Task: estimate the DFT-LDA result for rhombohedral C3 Nb4 [R3m].
Answer: theoretical band gap 0.0 eV

Task: estimate the HSE06+D3(BJ) result for monoclinic S3 Zr1 [P2_1/m] (+2.25% [100] uniaxial strain, lateral dimensions fixed).
Answer: theoretical band gap 1.9 eV
As measured, unstrained S3 Zr1 (P21/m) has a band gap of 1.91 eV.

Q: What does AM05 give for tetragonal Ag1 Nb2 [I4/mcm] (using the Nb2Pd cell parameters)?
A: The theoretical band gap is 0.0 eV.

Task: estimate the evGW0@r2SCAN result for rhombohedral ordered Mg0.25Zn0.75Se0.25Te0.75 [R3m].
Answer: theoretical band gap 2.8 eV